MnCoRu4Sb2 (space group P4/mmm) (2 + 2 superlattice) was studied in PET-OMat-S (machine-learned potential) (remark: not the ground state), where its heat of formation equals 0.1 eV/atom.
CoB (space group Pnma) was studied in AM05 (remark: doubtful: it includes the strain energy of another functional's geometry), where its heat of formation equals -0.5 eV/atom.
Within HSE12, Mo4C3 (space group R-3m) is found to have an atomic volume of 11 Å³/atom.
As1 Cu1 Mg1 P1 Y1 (space group P3m1) ((2+2) SL) was studied in PET-OMAD-S (machine-learned potential), where its bulk modulus K equals 77 GPa.
rock-salt yttrium nitride was studied in DFT-r2SCAN, where its atomic volume equals 15 Å³/atom. As measured, it has a volume of 14.50 Å³/atom (diffraction).
Within DFT-PBEsol, Ga1 In3 Pd2 (space group Pn-3m) is found to have a heat of formation of -0.4 eV/atom.
InAlSb2 (space group P63mc) was studied in DFT-r2SCAN, where its near-Fermi-level density of states (DOS, window half-width ≈ 0.4 eV) equals 0.298 states/eV per atom.
Cu5 In1 Pb1 Pt5 (space group Pmmm) ((1+1) SL) was studied in DFT-PBEsol, where its near-Fermi-level density of states (DOS, window half-width ≈ 0.4 eV) equals 0.336 states/eV per atom.
Within AM05, Bi1 Cd1 N1 Sr2 (space group P4/mmm) is found to have a near-Fermi-level density of states (DOS, window half-width ≈ 0.4 eV) of 0.228 states/eV per atom.
Ba2 Ga6 Ge1 Si1 (space group Amm2) ((1+1) SL) was studied in PET-MAD-S 1.6 (machine-learned potential), where its bulk modulus K equals 51 GPa.
TaIrP (space group Pnma) was studied in DFT (LDA), where its theoretical band gap equals 0.0 eV.
L12 TiRh3 was studied in DFT (LDA), where its near-Fermi-level density of states (DOS, window half-width ≈ 0.4 eV) equals 0.923 states/eV per atom.
Within optB88-vdW, Ge1 S4 Si1 (space group I-4) ((1+1) SL) (remark: doubtful: it relaxed to a cell whose proportions differ from the given one's by over 8%) is found to have an effective mass of electrons of 0.58 m₀.
Within DFT-r2SCAN, Mo1 Rh2 Ta1 (space group P4/mmm) ((1+1) SL) is found to have a near-Fermi-level density of states (DOS, window half-width ≈ 0.4 eV) of 0.679 states/eV per atom.
Ag2 Al1 Ga1 O4 (space group P-3m1) ((1+1) SL) was studied in OFR2, where its atomic volume equals 11 Å³/atom.
Within SevenNet-l3i5 (machine-learned potential), B1 C1 Co2 La1 (space group I4mm) is found to have an atomic volume of 13 Å³/atom.
Within DFT-r2SCAN, Mg1 N3 Sb1 Zn1 (space group Cm) ((1+1) SL) is found to have an effective mass of electrons of 0.15 m₀.
Within DFT-r2SCAN, Cd1 Pb2 S2 Se2 Sn1 (space group P2/m) ((2+2) SL) is found to have a density of 6.986 g/cm3, an average nearest-neighbor distance of 2.896 Å, a lattice parameter along the a axis of 7.264 Å, a unit-cell parameter b of 4.170 Å, a unit-cell parameter c of 13.84 Å and a conventional unit-cell parameter β of 100.2 °.
Cu1 Fe1 Ni1 Pt1 (space group I-4m2) was studied in MS1, where its atomic volume equals 12 Å³/atom.
Ag1 Cu1 O3 (space group C2) ((1+1) SL) was studied in DFT-r2SCAN, where its mean nearest-neighbour (NN) distance of silver for a coordination number of 4 equals 2.020 Å and its mean nearest-neighbour (NN) distance of copper for a coordination number of 4 equals 1.853 Å.
Co2 S3 Se3 V2 (space group Pm) ((1+1) SL) was studied in DFT-PBEsol, where its atomic volume equals 15 Å³/atom.
As1 Ga2 In2 P2 Sb1 (space group C2) ((1+1) SL) was studied in DFT-r2SCAN, where its m_h* (harmonic average over directions) equals 0.114 m₀.
As2 Ge1 In2 P2 Zn1 (space group Fmm2) ((1+1) SL) was studied in DFT-HSE06, where its density equals 4.995 g/cm3, its average nearest-neighbor distance equals 2.436 Å, its lattice parameter along the a axis equals 8.153 Å, its unit-cell parameter b equals 8.201 Å, its unit-cell parameter c equals 11.52 Å and its mean nearest-neighbour (NN) distance of arsenic for a coordination number of 4 equals 2.534 Å.
Ir2 Pd1 Pt2 V1 (space group Cm) ((2+2) SL) was studied in MACE-MPA-0 (machine-learned potential), where its bulk modulus K equals 263 GPa.